Simulation summary

With DFT-PBEsol, we obtain for rhombohedral Lu₂C₃N₆ (R3̄c) (uniaxial [11̄00] strain of -0.8%) (remark: without LO-TO splitting) a top zone-centre optical mode of 2246 cm^-1. In experiments on unstrained Lu2C3N6 (R-3c), the highest zone-centre phonon is 2080 cm⁻¹ (infrared). With AM05, we obtain for tetragonal AuFe (P4/nmm) an electronic DOS in a window of about ±0.2 eV centered on the Fermi energy of 0.751 states/eV per atom, a mean carrier speed at the Fermi energy of 3.966 10⁵ m/s, a spin polarization P close to the Fermi level of -56.61 % and a largest on-site spin moment of 2.683 Bohr magnetons. Experimentally, AuFe (P4/mmm) has an ordered moment of 2.5 μB (film, for Fe).